Calculated properties

Q: What does PBEsol give for Ni substituting for Ag in CoAg (R-3m) (1 in 16)?
A: The density of states within about 0.4 eV of the Fermi energy is 1.136 states/eV per atom, the spin polarization ratio near the Fermi energy is -73.18 %, the net magnetic moment of the simulation cell (spin only) is 27.56 μB and the maximum site-projected spin moment is 1.778 μB.

Task: estimate the PBEsol result for trigonal TaMoS3Se (No. 156).
Answer: density of states within about 0.4 eV of the Fermi energy 0.356 states/eV per atom

Task: estimate the PBE result for the Vac_Y^{×} defect in rock-salt YN (No. 225) (32-atom cell).
Answer: mean outward relaxation of the nearest neighbours around the defect 0.173 Å and maximum host-atom displacement 0.173 Å

Q: What does PET-OMAD-S (machine-learned potential) give for the rhombohedral PtIr (11-20) surface (No. 166) (8.2 Å film)?
A: The surface energy is 2.61 J/m².

Task: estimate the r2SCAN result for the orthorhombic ordered Hf0.5Zr0.5Si (0 1 0) surface (No. 26) (15.9 Å film).
Answer: density of states within about 0.2 eV of the Fermi energy 0.541 states/eV per atom

Q: What does PBE give for the Mo_Ta defect in orthorhombic Ta2O5 (No. 59) (25% Mo)?
A: The unit-cell edge length a is 3.851 Å, the lattice constant b is 13.10 Å, the lattice parameter c is 3.890 Å, the doped-site bond distance d_avg, averaged over the 6 nearest neighbours is 1.993 Å and the ΔV/V (per-atom volumes) is -1.073 %.

Q: What does AM05 give for the rhombohedral MnZn4Se5 (11-20) surface (No. 160) (6.1 Å film)?
A: The ionization energy is 4.99 eV.

Task: estimate the HSE06 result for the orthorhombic Ag2Se (0 0 1) surface (No. 19) (15.4 Å film).
Answer: electron affinity 5.25 eV

Measurements on Pt (Fm-3m) find a volume of 15.09 Å³/atom (diffraction).
Task: estimate the PBEsol result for fcc Pt.
Answer: volume 15.0 Å^3/atom

In the lab, SiO2 (amorphous) shows an electron affinity of 0.9 eV (298 K).
Q: What does r2SCAN give for the (1 1 0) facet of orthorhombic tridymite (SiO2) (No. 20) (4.4 Å film)?
A: The electron affinity is 2.54 eV.

Q: What does PET-OMat-S+D3(BJ) (machine-learned potential) give for the P_S defect (site 5 of 6) in trigonal ordered MoS1.5Se0.25Te0.25 (No. 156) (1 in 18)?
A: The substitutional energy is 1.51 eV.

Q: What does PBE give for the (100) surface of CoAuSi2 (Pmn21) (3.5 Å film)?
A: The average nearest-neighbor distance is 2.238 Å, the height difference between the highest and lowest nuclei in the film is 2.366 Å and the shortest interatomic distance is 2.142 Å.

Task: estimate the rev-vdW-DF2 result for a freestanding sheet of r-BN (3 layers).
Answer: cleaving energy 0.40 J/m²

Task: estimate the PBE result for tetragonal RbLaRu2O6 (No. 123).
Answer: density of states within about 0.4 eV of the Fermi energy 0.662 states/eV per atom and spin polarization ratio near the Fermi energy 3.24 %

Q: What does PBE give for the Li_Sn defect in rock-salt SnC (1 in 16) (remark: doubtful)?
A: The density of states within about 0.4 eV of the Fermi energy is 0.428 states/eV per atom.

Q: What does rev-vdW-DF2 give for a freestanding sheet of monoclinic ordered W0.5Mo0.5Se0.5Te1.5 (No. 11) (1 layer) (remark: doubtful)?
A: The ionization energy is 4.94 eV.